DFT results

| Compound | Symmetry | System | Theory | Remark | Result | experiment |
|---|---|---|---|---|---|---|
| InGa4N3As2 | R3m | - | vdW-DF2 | - | N(E) within ~0.2 eV of EF 0.144 states/eV per atom | - |
| BaSb2O6 | P4/mmm | +1% biaxial strain in the (001) plane | r2SCAN meta-GGA | - | atomic volume 14.2 Å³ per atom | unstrained BaSb2O6 (P-31m): volume 15.59 Å³/atom (294 K, diffraction) |
| Hf3Te5Se | R3 | on the lattice of Ti3Te5Se | rVV10 | without LO-TO splitting | ω_max(Γ) 198 cm^-1 | - |
| Fe3RuPt4 | I4/mmm | - | GGA-PBEsol | not the ground state | density ρ 15.93 g/cm³; average nearest-neighbor distance ⟨dNN⟩ 2.678 Å; a 5.356 Å; c-axis length 7.621 Å; mean bond length at the Fe site for 12-fold coordination 2.684 Å; mean bond length at the Ru site for 12-fold coordination 2.684 Å | - |
| ordered Hf0.5Zr0.5O2 | I-4m2 | - | HSE06 hybrid DFT | - | theoretical Eg 5.71 eV | - |
| Sn7Ge3Si2 | P3m1 | - | HSE06 hybrid DFT | - | theoretical Eg 0.00 eV | - |
| Eu2Pd4AsP3 | Amm2 | - | HSE06 hybrid DFT | - | net spin moment 1.37 μ_B/atom | - |
| HfZnGa2 | P4/mmm | on the lattice of TiZnGa2 | AM05 | - | N(E) within ~0.2 eV of EF 0.229 states/eV per atom; Fermi velocity averaged over the Fermi surface 9.362 10⁵ m/s | - |